First-principles data

PET-MAD-S 1.6 (machine-learned potential) gives Nb3Sn (niobium stannide) (No. 221) (+3.6% shear, axes [001] and [110]) a strain energy of 5.205 meV per atom and a shear stress component of 2.538 GPa.
DFT (PBEsol) gives low quartz (silicon(IV) oxide) (biaxially strained by +1% in the (0001) plane) a strain energy of 0.496 meV per atom and an average in-plane normal stress (+ tensile, − compressive) of 0.731 GPa.
DFT (PBEsol) predicts that Ta3VO10 (Pm) (-1.5% biaxial strain in the (100) plane) (remark: without LO-TO splitting) has a top zone-centre optical mode of 1027 cm⁻¹.
DFT (PBEsol) gives Al8As7Sb (No. 25) an electron effective mass of 0.26 m_e.
DFT (PBEsol) gives LiBiO3 (P21/c) an average nearest-neighbor distance at the 6-coordinate Bi site of 2.132 Å.
When unstrained CaMg2Bi2 (P-3m1) is measured, the hole mass is 0.46 m_e (single crystal, density-of-states mass from room-temperature Seebeck and Hall data). DFT (PBE) predicts that CaMg2Bi2 (No. 164) (biaxially strained by -0.5% in the (0001) plane) has a hole eff. mass (directional harmonic avg.) of 0.111 m_e.
DFT (PBE) gives Mg2CdZnO4 (No. 8) a heat of formation of -1.89 eV/atom.
PBE+D3 gives MgZnO2 (No. 166) (remark: doubtful: it includes the strain energy of another functional's geometry) a relative energy E_rel (reference: Amm2 structure) of 0.49 meV per atom.
DFT (PBE) predicts that MnFe3PdNi3 (No. 99) (+1% strain along the [110] axis, no transverse cell relaxation) has a net spin moment of 1.77 μB per atom.
EAM (force field) predicts that AgCuPt (No. 156) has a cell volume per atom of 14.4 A^3/atom.
MACE-MPA-0 (machine-learned potential) predicts that TiTaMo2 (No. 225) has a bulk modulus of 180 GPa.
DFT (PBEsol) gives SnGe (No. 166) (biaxially strained by -1.5% in the (11-20) plane) a density of electronic states g(E) within roughly 0.2 eV on either side of the Fermi level of 0.183 states/eV per atom, an average Fermi velocity of 4.817 10⁵ m/s, a strain energy of 3.880 meV per atom and an average in-plane normal stress (+ tensile, − compressive) of -1.354 GPa.
DFT (PBEsol) predicts that MgSnO3 (magnesium metastannate) (No. 12) has an average nearest-neighbor distance at the 4-coordinate Mg site of 1.963 Å.
PET-OMAD-S (machine-learned potential) gives Ti2Ru3RhAl2 (No. 123) (biaxially strained by +2% in the (001) plane, cell otherwise fixed) a strain energy of 15.78 meV per atom and an average in-plane normal stress (+ tensile, − compressive) of 8.838 GPa.
r2SCAN meta-GGA gives CoNi4Si10 (No. 166) (-2.25% strain along the [0001] axis, no transverse cell relaxation) a ⟨dNN⟩ of 2.273 Å, a shortest bond length from Ni to its first coordination sphere of 2.267 Å and a maximum distance from Ni to its first-shell neighbors of 2.332 Å.
DFT (PBE) predicts that Sc3AlN4 (No. 6) has an average nearest-neighbor distance at the 4-coordinate Al site of 2.007 Å.